With vdW-DF-cx, we obtain for tetragonal Sc2RhNi (P4/mmm) a mean density of states in a window of roughly ±0.2 eV centred on EF of 0.504 states/eV per atom and a mean magnitude of the group velocity on the Fermi surface of 4.941 10⁵ m/s.
Calculations on Cd5SSe2Te2 (I4mm) with r2SCAN meta-GGA yield a mean density of states in a window of roughly ±0.2 eV centred on EF of 0.121 states/eV per atom.
With HSE06 hybrid DFT, we obtain for HfTiSi (P-62m) a mean density of states in a window of roughly ±0.2 eV centred on EF of 0.351 states/eV per atom.
Calculations on monoclinic Ti2S3 (C2/m) with GGA-PBEsol yield a mean density of states in a window of roughly ±0.2 eV centred on EF of 0.561 states/eV per atom.
Calculations on monoclinic InGe2 (C2/m) with HSE06 hybrid DFT (remark: doubtful) yield a mean density of states in a window of roughly ±0.2 eV centred on EF of 0.399 states/eV per atom and a mean magnitude of the group velocity on the Fermi surface of 12.70 10⁵ m/s.
Calculations on cubic BaNa2Mg (Fm-3m) with GGA-PBEsol yield a mean density of states in a window of roughly ±0.2 eV centred on EF of 0.980 states/eV per atom, a mean magnitude of the group velocity on the Fermi surface of 3.492 10⁵ m/s, a GH of 4.02 GPa, a Hill Young's modulus EH of 10.94 GPa, a second-order elastic constant C11 of 15.41 GPa and a second-order elastic constant C12 of 12.04 GPa.
Calculations on hexagonal ZrNiSb (P6_3mc) with DFT-LDA yield a mean density of states in a window of roughly ±0.2 eV centred on EF of 0.483 states/eV per atom.
With r2SCAN meta-GGA, we obtain for cubic Ti2WNi (Fm-3m) (+1.5% [001] uniaxial strain) a mean density of states in a window of roughly ±0.2 eV centred on EF of 0.449 states/eV per atom, a mean magnitude of the group velocity on the Fermi surface of 3.186 10⁵ m/s, a strain energy per atom of 2.275 meV per atom and a uniaxial normal stress (compression negative) of 3.320 GPa.
With DFT-LDA, we obtain for ThSi2-type YSi2 (I4_1/amd) a mean density of states in a window of roughly ±0.2 eV centred on EF of 0.410 states/eV per atom.
With AM05, we obtain for tetragonal Ir3Ga2Al (P4/mmm) a mean density of states in a window of roughly ±0.2 eV centred on EF of 0.372 states/eV per atom.
With HSE06 hybrid DFT, we obtain for tetragonal NbPt4 (I4/m) a mean density of states in a window of roughly ±0.2 eV centred on EF of 0.714 states/eV per atom, a GH of 91.74 GPa, a Hill Young's modulus EH of 247.5 GPa, a second-order elastic constant C11 of 380.7 GPa, a second-order elastic constant C12 of 205.7 GPa and a second-order elastic constant C13 of 226.6 GPa.
Calculations on orthorhombic ZnCuGaAl (Cmme) with HSE12s+SOC yield a mean density of states in a window of roughly ±0.2 eV centred on EF of 0.253 states/eV per atom.
Calculations on trigonal ZrTaSe2Te2 (P3m1) with LAK yield a mean density of states in a window of roughly ±0.2 eV centred on EF of 0.484 states/eV per atom.
With GGA-PBEsol, we obtain for V3Nb3Pt2 (Pmm2) (on the lattice of Ta3Nb3Pt2) a mean density of states in a window of roughly ±0.2 eV centred on EF of 1.455 states/eV per atom, an electron spin polarization in an energy window around EF of 17.65 % and a largest local magnetic moment (spin contribution) of 0.364 μB.
Calculations on MoSi2-type Ti2Pd (I4/mmm) (+1.5% (110) biaxial strain, out-of-plane dimension fixed) with vdW-DF3-opt2 yield a mean density of states in a window of roughly ±0.2 eV centred on EF of 0.666 states/eV per atom, a mean magnitude of the group velocity on the Fermi surface of 3.934 10⁵ m/s, a strain energy per atom of 7.235 meV per atom and an average in-plane normal stress (+ tensile, − compressive) of 4.694 GPa.
Calculations on hexagonal NbSnS2Se2 (P-6m2) with DFT-LDA yield a mean density of states in a window of roughly ±0.2 eV centred on EF of 0.596 states/eV per atom.
With r2SCAN meta-GGA, we obtain for NiCo2Si3 (P4/mmm) a mean density of states in a window of roughly ±0.2 eV centred on EF of 0.619 states/eV per atom.
Calculations on Co2FeAl (Fm-3m) (-2% biaxial strain in the (001) plane) with HISS yield a mean density of states in a window of roughly ±0.2 eV centred on EF of 0.392 states/eV per atom, an electron spin polarization in an energy window around EF of -38.54 %, a largest local magnetic moment (spin contribution) of 3.237 μB, a strain energy per atom of 16.05 meV per atom and an average in-plane normal stress (+ tensile, − compressive) of -6.000 GPa. Measurements on CoFe0.5Al0.5 (Pm-3m) find an ordered moment of 2.68 μB (film, 10 nm, for Fe, 300 K, XMCD sum rules).
With DFT-LDA, we obtain for cubic RhNiAl2 (Fm-3m) a mean density of states in a window of roughly ±0.2 eV centred on EF of 0.583 states/eV per atom and a mean magnitude of the group velocity on the Fermi surface of 5.110 10⁵ m/s.
With r2SCAN meta-GGA, we obtain for trigonal PdAuNiSn2 (P3m1) (under biaxial strain of -0.5% in the (10-10) plane) a mean density of states in a window of roughly ±0.2 eV centred on EF of 0.376 states/eV per atom, a strain energy per atom of 0.262 meV per atom and an average in-plane normal stress (+ tensile, − compressive) of -0.381 GPa.
With r2SCAN meta-GGA, we obtain for trigonal HfTaGaC (P-3m1) (under biaxial strain of -1% in the (11-20) plane) a mean density of states in a window of roughly ±0.2 eV centred on EF of 0.280 states/eV per atom, a strain energy per atom of 3.475 meV per atom and an average in-plane normal stress (+ tensile, − compressive) of -3.720 GPa.
Calculations on orthorhombic MnNiO2 (Cmmm) with DFT-LDA yield a mean density of states in a window of roughly ±0.2 eV centred on EF of 0.706 states/eV per atom, an electron spin polarization in an energy window around EF of 14.65 % and a largest local magnetic moment (spin contribution) of 3.844 μB.
Calculations on hexagonal Zr3Ti3Sn2Si (P-62m) with GGA-PBEsol yield a mean density of states in a window of roughly ±0.2 eV centred on EF of 0.539 states/eV per atom, a GH of 69.79 GPa, a Hill Young's modulus EH of 176.6 GPa, a second-order elastic constant C11 of 218.4 GPa, a second-order elastic constant C12 of 74.76 GPa and a second-order elastic constant C13 of 95.79 GPa.
Calculations on orthorhombic PdSi2 (Pnnm) with WC yield a mean density of states in a window of roughly ±0.2 eV centred on EF of 0.314 states/eV per atom.
Calculations on tetragonal Ru2CuAl (P4mm) with MS-B86bl yield a mean density of states in a window of roughly ±0.2 eV centred on EF of 0.570 states/eV per atom and a mean magnitude of the group velocity on the Fermi surface of 2.357 10⁵ m/s.
Calculations on monoclinic Nb2TaMo3 (P2/m) with r2SCAN meta-GGA yield a mean density of states in a window of roughly ±0.2 eV centred on EF of 0.647 states/eV per atom, a polarization-averaged intraband plasma energy of 7.422 eV and an orientation-averaged ρλ product of 7.375 10⁻¹⁶ Ω m².
Calculations on tetragonal Hf2Ti2O (P4/mmm) with BEEF-vdW yield a mean density of states in a window of roughly ±0.2 eV centred on EF of 0.848 states/eV per atom.
With rVV10, we obtain for SrHfPd2Al (I-4m2) a mean density of states in a window of roughly ±0.2 eV centred on EF of 0.960 states/eV per atom.
With r²SCAN+D3(BJ), we obtain for Cu4As (I4/m) (-1.2% uniaxial strain along [110]) a mean density of states in a window of roughly ±0.2 eV centred on EF of 0.279 states/eV per atom, a strain energy per atom of 0.552 meV per atom and a uniaxial normal stress (compression negative) of -1.171 GPa.
With r2SCAN meta-GGA, we obtain for cubic ZrPdNiSn (F-43m) a mean density of states in a window of roughly ±0.2 eV centred on EF of 0.482 states/eV per atom and a mean magnitude of the group velocity on the Fermi surface of 4.407 10⁵ m/s.
Calculations on YRuSi (P4/nmm) with revTPSS yield a mean density of states in a window of roughly ±0.2 eV centred on EF of 0.630 states/eV per atom.
Calculations on tetragonal ordered Mg0.5Cd0.5Pt (I4/mmm) with vdW-DF3-opt1 yield a mean density of states in a window of roughly ±0.2 eV centred on EF of 0.262 states/eV per atom and a mean magnitude of the group velocity on the Fermi surface of 10.14 10⁵ m/s.